Computed values

Task: estimate the DFT (PBE) result for AlScP2 (P-4m2).
Answer: hole mass (harmonic mean over directions) 0.950 m_e

Q: What does DFT (PBEsol) give for Cu2O (Pn-3m)?
A: The hole mass (harmonic mean over directions) is 0.346 m_e, the shear modulus (Hill average) is 5.70 GPa, the Young's modulus (Hill average) is 16.85 GPa, the elastic constant C11 is 140.0 GPa and the elastic constant C12 is 125.1 GPa.
As measured, it has a hole mass of 0.58 m_e (cuprite), a shear modulus of 10.35 GPa (Cu2O type, Hill average from single-crystal elastic constants, ultrasonic pulse), a Young's modulus of 30.12 GPa (cuprite, 293 K), a C11 of 121 GPa and a C12 of 105 GPa.

Task: estimate the GLLB-SC result for half-Heusler CoTiSb.
Answer: hole mass (harmonic mean over directions) 0.719 m_e
Experiment gives it a hole mass of 1.9 m_e (half-Heusler C1b, single crystal, heavy holes, ARPES).

Q: What does DFT (PBEsol) give for wurtzite GaP (P6_3mc)?
A: The hole mass (harmonic mean over directions) is 0.256 m_e.
When GaP (F-43m) is measured, the hole mass is 0.5 m_e (mean value).

Task: estimate the DFT (PBEsol) result for CuAu-ordered Ga0.5Al0.5N.
Answer: hole mass (harmonic mean over directions) 0.511 m_e

Q: What does DFT (PBEsol) give for AlIn2N3 (P-3m1) (-2.4% uniaxial strain along [0001])?
A: The hole mass (harmonic mean over directions) is 0.699 m_e, the shear modulus (Hill average) is 122.3 GPa, the Young's modulus (Hill average) is 308.4 GPa, the elastic constant C11 is 371.8 GPa and the elastic constant C12 is 141.1 GPa.

Q: What does DFT (PBEsol) give for Li3As (P6_3/mmc) (on the lattice of Li3P)?
A: The hole mass (harmonic mean over directions) is 0.534 m_e.

Task: estimate the r2SCAN meta-GGA result for InAlN2 (R3m).
Answer: hole mass (harmonic mean over directions) 0.420 m_e

Task: estimate the DFT (PBE) result for CdCS3 (R-3c) (remark: doubtful).
Answer: hole mass (harmonic mean over directions) 0.950 m_e

Q: What does AM05 give for ordered Mg0.5Zn0.5O (P4/mmm) (+2.4% biaxial strain in the (001) plane)?
A: The hole mass (harmonic mean over directions) is 0.740 m_e, the energy relative to the unstrained cell is 9.511 meV/atom and the mean in-plane stress, positive in tension is 6.286 GPa.

Task: estimate the r2SCAN meta-GGA result for Cd2MgSe3 (I-4m2).
Answer: hole mass (harmonic mean over directions) 0.350 m_e

Q: What does DFT (PBEsol) give for rutile-type SiO2?
A: The hole mass (harmonic mean over directions) is 1.230 m_e, the shear modulus (Hill average) is 209.8 GPa, the Young's modulus (Hill average) is 507.8 GPa, the elastic constant C11 is 419.8 GPa, the elastic constant C12 is 196.6 GPa and the elastic constant C13 is 186.5 GPa.
Measurements on SiO2 (P42/mnm) find a shear modulus of 220 GPa (stishovite (rutile structure), 298 K, isotropic average), a Young's modulus of 536.2 GPa (stishovite), a C11 of 453 GPa (stishovite (rutile structure), 298 K), a C12 of 207 GPa (stishovite, Brillouin scattering) and a C13 of 203 GPa (stishovite (rutile structure), 298 K).

Q: What does GLLB-SC give for rock-salt SrTe (Fm-3m) (-0.8% biaxial strain in the (001) plane)?
A: The hole mass (harmonic mean over directions) is 0.404 m_e.

Task: estimate the GLLB-SC result for Ga3AlP4 (P-43m) (on the lattice of Ga3AlAs4).
Answer: hole mass (harmonic mean over directions) 0.238 m_e

Task: estimate the PBEsol+D3 result for AuCs (Pm-3m) (-1.2% uniaxial strain along [001]).
Answer: hole mass (harmonic mean over directions) 0.114 m_e

Q: What does r2SCAN meta-GGA give for ZnBeS2 (P-4m2)?
A: The hole mass (harmonic mean over directions) is 0.461 m_e.